Simulation summary

PET-OMAD-S (machine-learned potential) gives monoclinic Cd$_{3}$MgTe$_{2}$Se$_{2}$ [#6] a volume of 30.8 Å³/atom. Experimentally, unstrained PbSe (Fm-3m) has a volume of 28.45 Å³/atom (120 K, diffraction). GFN1-xTB (tight binding) gives rock-salt PbSe [Fm-3m] (-1% biaxial strain in the (001) plane) a volume of 25.5 Å³/atom. PBEsol predicts that cubic Mo$_{3}$Ti [#223] has a calculated band gap of 0.00 eV. PBE predicts that orthorhombic HfZr$_{2}$TiO$_{8}$ [#25] (at p = 10 GPa) has a volume of 10.6 Å³/atom. Experiment gives unstrained ScN (cubic, Fm-3m) a density of 4.21 g/cm³ (theoretical (fully dense) density). PBEsol predicts that rock salt scandium nitride (uniaxial strain ε = -1.2% along [110]) has a density of 4.433 g/cm³, a mean distance to the nearest neighbour of 2.221 Å, a shortest distance from N to its first shell of neighbours of 2.221 Å, a longest distance from N to its first shell of neighbours of 2.238 Å and a mean transverse strain of 0.227 %. revPBE+D3(BJ) predicts that tetragonal Ga$_{4}$NP$_{3}$ [#115] (+4.5% shear, axes [100] and [001]) has a hole mass (harmonic mean over directions) of 0.200 m_e, an energy relative to the unstrained cell of 7.791 meV/atom and a shear stress of 3.093 GPa. PBE predicts that TaNbN2 [Pmm2] (+2% biaxial strain in the (010) plane) has a longest distance from Nb to its first shell of neighbours of 2.302 Å and a strain normal to the (010) plane of -1.011 %. MACE-MPA-0 (machine-learned potential) gives ZrNbN2 [P-6m2] (-1% biaxial strain in the (0001) plane) (remark: without LO-TO splitting) a highest zone-center phonon frequency of 615 cm-1. PBE+D4 gives CdI2-type magnesium iodide a calculated band gap of 3.49 eV. r²SCAN gives orthorhombic GeTi$_{2}$O$_{6}$ [#21] a hole mass (harmonic mean over directions) of 2.342 m_e. MACE-MPA-0 (machine-learned potential) predicts that trigonal CuGaOTe [#156] has a formation energy of -0.57 eV/atom. HSE06@PBE predicts that monoclinic Ge$_{2}$HfN$_{4}$ [#11] has a calculated band gap of 3.09 eV. PBE gives trigonal HfTi$_{2}$CN$_{2}$ [#156] a volume of 10.7 Å³/atom. r²SCAN gives hexagonal WSnSe$_{4}$ [#187] (with the lattice vectors of WSnS$_{4}$) a density of states within about 0.2 eV of the Fermi level of 0.308 states/eV per atom. r²SCAN gives orthorhombic TiVO$_{4}$ [#47] (-0.5% (001) biaxial strain) a calculated band gap of 0.00 eV. r2SCAN+D3(BJ)-ATM gives W3ReS5Se3 [#156] a density of states within about 0.4 eV of the Fermi level of 0.170 states/eV per atom, a spin polarisation near the Fermi level of 49.46 % and a largest spin moment on one atom of 0.547 μB. PBEsol predicts that tetragonal PdNiSi$_{2}$ [#99] (at p = 4.5 GPa) has a volume of 12.4 Å³/atom. PBEsol predicts that ScHfMo2Ga2 [Amm2] has a longest distance from Mo to its first shell of neighbours of 3.091 Å. r²SCAN gives monoclinic In$_{2}$Al$_{8}$P$_{5}$Sb$_{5}$ [#8] (uniaxial strain ε = +3% along [010]) a lattice constant a of 21.70 Å, a lattice constant b of 4.286 Å, a lattice constant c of 11.58 Å, a density of 3.870 g/cm³, a mean distance to the nearest neighbour of 2.476 Å and a shortest distance from In to its first shell of neighbours of 2.568 Å. PET-OMat-S (machine-learned potential) gives cubic Ni$_{3}$MgO$_{4}$ [#223] a bulk modulus of 158 GPa. MACE-MPA-0 (machine-learned potential) gives VRuN2 [P-6] a formation energy of -0.22 eV/atom. Experimentally, HfN (Fm-3m) has a shear modulus of 174 GPa (rock salt), a Young's modulus of 498 GPa (rock salt, orientation average from single-crystal elastic constants), a C11 of 679 GPa (295 K, neutron scattering) and a C12 of 119 GPa (295 K, neutron scattering). WC gives rock-salt HfN [Fm-3m] a density of states within about 0.2 eV of the Fermi level of 0.313 states/eV per atom, a mean Fermi velocity of 10.70 10⁵ m/s, a shear modulus (Hill average) of 170.3 GPa, a Young's modulus (Hill average) of 426.3 GPa, an elastic constant C11 of 628.0 GPa and an elastic constant C12 of 115.3 GPa. As measured, NiMn (P4/mmm) has a = 2.61, c = 3.49 Å (diffraction). PBEsol gives tetragonal NiMn [#123] a density of 8.601 g/cm³, a mean distance to the nearest neighbour of 2.479 Å, a lattice constant a of 2.479 Å, a lattice constant c of 3.571 Å and a mean distance from the Ni site to its 12 nearest neighbours of 2.494 Å. LDA predicts that orthorhombic strontium selenogallate [#66] (+1.2% (010) biaxial strain) has a hole mass (harmonic mean over directions) of 0.661 m_e. In experiments on unstrained BaTiO3 (tetragonal, P4mm), the smallest direct gap is 3.13 eV (single crystal, 298 K, from k^2 extrapolation, optical absorption edge). PBEsol predicts that BaTiO3 [P63/mmc] (on the lattice of BaMnO3) has a calculated smallest direct gap of 1.281 eV. In the lab, LaCo2As2 (I4/mmm) shows a net moment of 0.176 μB/atom (with 1.98 Co atoms per formula unit, at 10 K, from the magnetisation in a field, on a polycrystal). PBE predicts that tetragonal LaCo$_{2}$As$_{2}$ [#139] has a net magnetic moment of 0.33 μB/atom. PET-OMat-S (machine-learned potential) predicts that hexagonal cesium titanium trichloride [#194] (-1% (0001) biaxial strain) has an energy relative to the unstrained cell of 0.408 meV/atom and a mean in-plane stress, positive in tension of -0.228 GPa. PBE gives orthorhombic ordered Zr$_{0.2}$Ti$_{0.8}$N [#71] (-1% (001) biaxial strain) a density of states within about 0.2 eV of the Fermi level of 0.423 states/eV per atom, an energy relative to the unstrained cell of 3.644 meV/atom and a mean in-plane stress, positive in tension of -5.497 GPa. SevenNet-0 (machine-learned potential) predicts that orthorhombic RbTiOSe [#25] (remark: doubtful: it relaxed to a cell whose proportions differ from the given one's by over 8%) has a lowest optical phonon at the zone centre (negative if imaginary) of 68.61 cm⁻¹. PBEsol gives InGaO3 [R32] a mean electron effective mass of 0.18 m_e. PBEsol predicts that hexagonal HfZr$_{2}$N$_{3}$ [#187] has a density of states within about 0.4 eV of the Fermi level of 0.255 states/eV per atom. LDA predicts that orthorhombic WMoIrAg [#25] (under uniaxial strain of +1.6% in the [100] direction, other dimensions fixed) has a density of states within about 0.2 eV of the Fermi level of 0.688 states/eV per atom, a mean Fermi velocity of 3.912 10⁵ m/s and a uniaxial stress, positive in tension of 7.838 GPa.